Compound; Symmetry; observed; Theory; Result
monoclinic Cu7Mg3Si4; C2/m, monoclinic; -; r²SCAN; "energy width ΔE of the hyperbolic window 0.00 eV; mean imaginary part of the interband dielectric function from 800 to 2500 nm 35"
orthorhombic CoMnGe; -; saturation moment per atom 1.387 μB (polycrystal, 5 K, SQUID magnetometry); r²SCAN; "saturation magnetisation μ_0M_s 1.20 T; spin polarization at the Fermi level 85 %"
rhombohedral Ga3Co4Nb; R-3m, rhombohedral; -; r²SCAN; average volume per atom 12 A^3/atom
monoclinic CoBaTeO6; C2, monoclinic; -; r²SCAN+U; conduction-band effective mass 17.00 mₑ